DFT results

| formula | space group | case | method | remark | result | experimental value |
|---|---|---|---|---|---|---|
| 4H-ZnS | P63mc | - | GGA-PBE | - | length of lattice vector a 3.847 angstrom; lattice parameter c 12.59 angstrom; density 4.011 g/cc; average distance from each atom to its closest neighbor 2.357 angstrom; closest atom–atom distance 2.356 angstrom | a = 3.814, c = 12.46 Å (4H); ZnS (phase not stated): density = 4.088 g/cm³ (single crystal, 300 K) |
| trigonal AgSbI$_4$ | P3m1, no. 156 | Bi$_\text{Sb}$, 1/4 substitution | PBE+D3(BJ) | - | length of lattice vector a 4.344 angstrom; lattice parameter c 12.38 angstrom; mean dopant-site bond length (CN = 6) 3.164 angstrom; per-atom volume change ΔV/V$_0$ 0.653 % | - |
| rhombohedral PdNi | R-3m, no. 166 | - | GGA-PBEsol | - | length of lattice vector a 2.657 angstrom; lattice parameter c 12.51 angstrom; density 10.75 g/cc; average distance from each atom to its closest neighbor 2.589 angstrom; closest atom–atom distance 2.589 angstrom | - |
| orthorhombic HfMoSi | Pnma, no. 62 | - | GGA-PBE | - | length of lattice vector a 6.956 angstrom; lattice parameter b 3.502 angstrom; lattice parameter c 8.203 angstrom; density 10.06 g/cc; average distance from each atom to its closest neighbor 2.590 angstrom; closest atom–atom distance 2.515 angstrom | - |
| Mg4SSe3 | R3m | - | DFT-LDA | - | length of lattice vector a 4.106 angstrom; lattice parameter c 40.28 angstrom | - |
| rhombohedral HfTaC$_2$ | R-3m, no. 166 | Sc$_\text{Ta}$, doped with 25% scandium | GGA-PBEsol | - | length of lattice vector a 3.205 angstrom; lattice parameter c 15.71 angstrom; mean dopant-site bond length (CN = 6) 2.273 angstrom; per-atom volume change ΔV/V$_0$ 1.066 % | - |
| Sn2SSe | R-3m | Cl substituting for Se, 25% Cl | GGA-PBEsol | - | length of lattice vector a 4.132 angstrom; lattice parameter c 20.48 angstrom; mean dopant-site bond length (CN = 6) 3.023 angstrom; per-atom volume change ΔV/V$_0$ 1.019 % | - |
| rhombohedral AgHF$_2$ (silver bifluoride) | R-3m, no. 166 | - | GGA-PBE | - | length of lattice vector a 3.847 angstrom; lattice parameter c 14.04 angstrom | - |
| monoclinic MnRh$_2$Pd$_2$In | Pm, no. 6 | Au$_\text{Pd}$ (next to 2 In, 3 Mn, 1 Pd and 6 Rh), doped with 12.5% gold | GGA-PBEsol | - | length of lattice vector a 5.501 angstrom; lattice parameter b 3.922 angstrom; lattice parameter c 8.241 angstrom; mean dopant-site bond length (CN = 12) 2.768 angstrom; per-atom volume change ΔV/V$_0$ 0.748 % | - |
| rhombohedral Ge$_7$Si | R3m, no. 160 | - | GGA-PBE | - | length of lattice vector a 4.053 angstrom; lattice parameter c 39.62 angstrom | - |
| hexagonal Nb$_6$AlSiC$_4$ | P-6m2, no. 187 | - | GGA-PBE | - | length of lattice vector a 3.134 angstrom; lattice parameter c 18.75 angstrom | - |
| tetragonal CaNi$_2$Si$_2$ | I4/mmm, no. 139 | - | GGA-PBE | - | length of lattice vector a 4.002 angstrom; lattice parameter c 9.661 angstrom | a = 3.987, c = 9.672 Å (diffraction) |
| cubic Mg$_3$Pt$_2$Al | Fd-3m, no. 227 | - | GGA-PBEsol | - | length of lattice vector a 11.78 angstrom | a = 11.802 Å (ordered NiTi2 type) |
| Ti$_2$CSn MAX phase | - | vanadium on the Ti site, +1.6% biaxial strain in the (0001) plane (indexed on the ordered cell), 1 in 16 | GGA-PBEsol | - | length of lattice vector a 3.190 angstrom; lattice parameter c 13.46 angstrom; mean dopant-site bond length (CN = 3) 2.077 angstrom; per-atom volume change ΔV/V$_0$ -0.424 % | - |
| rhombohedral GaAlO$_3$ | R3c, no. 161 | - | GGA-PBE | - | length of lattice vector a 4.937 angstrom; lattice parameter c 13.34 angstrom; density 5.120 g/cc; average distance from each atom to its closest neighbor 1.901 angstrom; closest atom–atom distance 1.892 angstrom | - |
| Cu2InAlO4 | P-3m1 | - | GGA-PBEsol | - | length of lattice vector a 3.068 angstrom; lattice parameter c 11.51 angstrom; density 5.890 g/cc; average distance from each atom to its closest neighbor 1.889 angstrom; closest atom–atom distance 1.830 angstrom | - |
| orthorhombic CoNi$_2$Al$_3$ | Cmmm, no. 65 | - | GGA-PBE | - | length of lattice vector a 4.085 angstrom; lattice parameter b 12.27 angstrom; lattice parameter c 2.862 angstrom | - |
| LaSbTe | P4/nmm | - | GGA-PBEsol | - | length of lattice vector a 4.362 angstrom; lattice parameter c 9.477 angstrom | a = 4.399, c = 9.566 Å (single crystal, 273 K, single-crystal X-ray diffraction) |
| orthorhombic NbPt$_2$Si$_3$ | Pmc2$_1$, no. 26 | Ge$_\text{Si}$ (next to 1 Nb, 5 Pt and 2 Si), 1/12 substitution | GGA-PBEsol | - | length of lattice vector a 3.563 angstrom; lattice parameter b 9.303 angstrom; lattice parameter c 5.495 angstrom; mean dopant-site bond length (CN = 8) 2.650 angstrom; per-atom volume change ΔV/V$_0$ 0.651 % | - |
| monoclinic Hf$_3$Zr$_3$N$_4$O$_6$ | Cm, no. 8 | C$_\text{N}$ (site 4 of 4), doped with 12.5% carbon | GGA-PBE | - | length of lattice vector a 10.58 angstrom; lattice parameter b 4.083 angstrom; lattice parameter c 10.63 angstrom; mean dopant-site bond length (CN = 4) 2.180 angstrom; per-atom volume change ΔV/V$_0$ 0.621 % | - |
| monoclinic In$_6$SbAs$_4$P | Cm, no. 8 | - | GGA-PBEsol | - | length of lattice vector a 7.479 angstrom; lattice parameter b 12.95 angstrom; lattice parameter c 7.108 angstrom; density 5.505 g/cc; average distance from each atom to its closest neighbor 2.614 angstrom; ∠(a, c) of the conventional cell 90.00 deg | - |
| CoFe | Pm-3m | - | GGA-PBEsol | doubtful | length of lattice vector a 2.733 angstrom; density 9.333 g/cc; average distance from each atom to its closest neighbor 2.367 angstrom; closest atom–atom distance 2.367 angstrom | a = 2.85 Å (B2, 298 K), density = 8.23 g/cm³ (wairauite, calculated from X-ray cell) |
| Mg2ZnCd3O6 | Cm | - | r²SCAN | - | length of lattice vector a 17.90 angstrom; lattice parameter b 3.368 angstrom; lattice parameter c 5.869 angstrom | - |
| tetragonal CoNiSi$_4$ | P4/mmm, no. 123 | Cu$_\text{Ni}$, 1/4 substitution | GGA-PBE | - | length of lattice vector a 3.824 angstrom; lattice parameter c 5.397 angstrom; mean dopant-site bond length (CN = 8) 2.399 angstrom; per-atom volume change ΔV/V$_0$ 1.217 % | - |